First-principles data

MnP4 (space group Cc), O on P's site, site 4a at 0.2 0.25 0.44 by r²SCAN with HSE06 band edges → zero phonon line (electron capture at charge +1) 0.89 eV, relaxation energy (electron capture at charge +1) 0.20 eV, mean phonon energy (electron capture at charge +1) 43 meV, emission peak if radiative (electron capture at charge +1) 0.70 eV, emission width at 300 K (electron capture at charge +1) 0.26 eV
monoclinic Rb<sub>2</sub>Nd<sub>2</sub>NpS<sub>6</sub> (space group C2/m, #12) by r²SCAN+rVV10 → sizes of spin moments without 4f moments (with spin-orbit coupling, Np) 2.77 μB
VCrIrPt (space group Pmmm) by r²SCAN → field gradient Vzz (Ir) 5.98 ×10²¹ V/m², field gradient's asymmetry (Ir) 0.95, quadrupole coupling size (Ir) 118 MHz, highest NQR line (Ir) 67.2 MHz
FeAuF6 (space group R-3), 197Au Mössbauer spectrum by r²SCAN → quadrupole splitting (Au) -0.12 mm/s, field gradient Vzz (Au) -1.13 ×10²¹ V/m², field gradient's asymmetry (Au) 0.00
cubic Sr<sub>2</sub>TmReO<sub>6</sub> (space group Fm-3m, #225) by r²SCAN → Curie Weiss temperature without 4f moments 194 K
B2 ZrCo (space group Pm-3m, #221) by r²SCAN → states at the Fermi level per eV per atom of its element (Zr 4d) 0.66
monoclinic BaTi<sub>2</sub>O<sub>5</sub> (space group C2/m, #12) by GW (G₀W₀@r²SCAN) → calculated least direct gap 4.05 eV, calculated band gap with spin-orbit coupling 3.47 eV, calculated least direct gap with spin-orbit coupling 4.05 eV [lab value: BaTi2O5 (C2): band gap = 3.4 eV (single crystal, optical absorption edge)]
Zn2SiO4 (space group I-42m) by r²SCAN → powder d 0.05 pm/V, largest d with pump and harmonic polarised alike 0.07 pm/V, Miller ratio 0.006 pm/V
tetragonal SrNbIr<sub>2</sub>Al (space group I-4m2, #119), 193Ir Mössbauer resonance by r²SCAN → quadrupole splitting (Ir) 3.06 mm/s, field gradient Vzz (Ir) 17.4 ×10²¹ V/m², field gradient's asymmetry (Ir) 0.94
CuNbO3 (space group No. 14), holmium at the copper position by r²SCAN with HSE06 band edges (remark: further charges may be stable; 4f levels left out) → transition level above valence band (+1/0) 1.81 eV
Bi<sub>2</sub>O<sub>2</sub>Te(112) (I4/mmm) covered by BeAl<sub>2</sub>O<sub>4</sub>(100) (Pnma) by r²SCAN+rVV10 with HSE06 band edges → conduction offset (film less substrate) 5.24 eV
chalcopyrite CuAlS<sub>2</sub> by r²SCAN (remark: signs depend on the cell's orientation) → Pockels coefficient (r41) -0.16 pm/V, Pockels coefficient (r63) -0.06 pm/V
NiAs-type TiSe by r²SCAN + SOC → orbital moments (spins along a, Ti) -0.012 μB
rhombohedral V<sub>3</sub>PtC (space group R-3m, #166) by r²SCAN → nearest neighbours (V–C) 1.98 Å, nearest neighbours (V–Pt) 2.79 Å
baryte (BaSO<sub>4</sub>), Cl<sub>O</sub>, Wyckoff 4c, x = 0.19, y = 0.25, z = 0.55, in the chemical potential limit that most favors the defect by r²SCAN with HSE06 band edges → formation energy with Fermi level at valence band top (charge +1) -1.07 eV
interface between Sb(0001) and BaO(001) by r²SCAN+rVV10 (remark: this method failed its lab check) → contact angle 74 degrees
monoclinic RbTaO<sub>3</sub>, W<sub>Ta</sub>, 4i site, fractional coordinates 0.26, 0, 0.7, growth regime where this defect forms most readily by r²SCAN with HSE06 band edges → formation energy with Fermi level in mid gap -0.45 eV
trigonal Li<sub>2</sub>PuI<sub>6</sub> (space group P-31m, #162) by r²SCAN+rVV10 → energy above hull 4 meV/atom
hexagonal FeNiP (space group P-62m, #189) by r²SCAN + SOC → orbital moments (spins along c, Fe) 0.040 μB, orbital moments (spins along a, Fe) 0.038 μB
monoclinic Cu<sub>2</sub>ZnSiSe<sub>3</sub>S (space group Cm, #8) by GW (G₀W₀@r²SCAN) → calculated least direct gap 1.85 eV, calculated band gap with spin-orbit coupling 1.83 eV, calculated least direct gap with spin-orbit coupling 1.83 eV
orthorhombic FeCo (space group Imma, #74) by r²SCAN + SOC → magnetic anisotropy constant 0.11 MJ/m³, magnetic anisotropy energy 0.0079 meV per magnetic atom, magnetic anisotropy field 0.12 T, bound on the energy product 213 kJ/m³ [lab value: Fe0.5Co0.5 (alloy): magnetic anisotropy constant = -0.0068 MJ/m³ (293 K, K1)]
tetragonal Ti<sub>3</sub>Ru<sub>2</sub>Pt (space group P4/mmm, #123) by r²SCAN → field gradient Vzz (Pt) -7.38 ×10²¹ V/m², field gradient's asymmetry (Pt) 0.00
SrAs2O6 (space group P-31m), Mo on As's site by r²SCAN with HSE06 band edges → unpaired electrons (charge -1) 2
orthorhombic Sc<sub>2</sub>MnCo<sub>2</sub> (space group Immm, #71) by r²SCAN + SOC → magnetic anisotropy constant 0.093 MJ/m³, magnetic anisotropy energy 0.015 meV per magnetic atom, magnetic anisotropy field 0.38 T, magnetic hardness parameter 0.56, bound on the energy product 73 kJ/m³